Formula & Symmetry & Method & net magnetic moment μ [μ_B/atom] & expt. \\
\hline
perovskite gadolinium nickelate & Pnma & PBE+U & 1.60 & saturation moment per atom 1.5 μB (powder, in a saturating field, 2 K, magnetization to 14 T) \\